Comparing methods with experiment: Young's modulus

YB2C2 (P4/mbm)
- measured: 207 GPa (polycrystal)
- calculated, PET-OMAD-S (machine-learned potential): 321.4 GPa
- calculated, DFT-r2SCAN: 318 GPa
- calculated, DFT-PBEsol: 321.7 GPa

TaN (P-62m)
- measured: 575.65 GPa (ε, 293 K)
- calculated, DFT-PBEsol: 493 GPa
- calculated, DFT (LDA): 508.8 GPa
- calculated, DFT-r2SCAN: 497 GPa

hcp Tm (P63/mmc)
- measured: 73.9 GPa (hcp)
- calculated, DFT (LDA): 79.5 GPa
- calculated, DFT-r2SCAN: 80.2 GPa
- calculated, DFT-PBEsol: 80.5 GPa

B-Gd2O3
- measured: 150 GPa (monoclinic, polycrystal, 293 K, zero porosity, read from graph)
- measured: 157 GPa (powder, sonic resonance)
- measured: 150.3 GPa (polycrystal, room-temperature moduli extrapolated linearly to zero porosity)
- calculated, r²SCAN+rVV10: 165 GPa
- calculated, DFT-r2SCAN: 162 GPa